1. Mg$_{2}$Zn$_{3}$O$_{5}$ [R$\bar{3}$m], +2% axial strain in the [11$\bar{2}$0] direction: GGA-PBE volume 10.1 Å³/atom
2. RbVCl$_{3}$ [P6$_{3}$/mmc]: GGA-PBE volume 27.6 Å³/atom; vs lab value: volume = 25.77 Å³/atom (diffraction)
3. Ba$_{3}$HfTi$_{2}$O$_{9}$ [Cmmm], +2% axial strain in the [100] direction: MACE-MPA-0 (machine-learned potential) volume 13.8 Å³/atom
4. CuGaAsCl [I2$_{1}$2$_{1}$2$_{1}$]: PBE+D3(BJ) volume 21.9 Å³/atom
5. SnSi$_{5}$C$_{6}$ [P3m1], -4.5% axial strain in the [0001] direction: GFN1-xTB (tight binding) volume 11.2 Å³/atom
6. cobalt aluminide [C2/m], under biaxial strain of +2% in the (010) plane: GGA-PBE volume 12.5 Å³/atom
7. Al$_{2}$InGaO$_{6}$ [R3], pressurized to 6 GPa: r2SCAN+rVV10 volume 9.5 Å³/atom
8. In$_{2}$AlN$_{3}$ [P3m1]: GGA-PBE volume 14.2 Å³/atom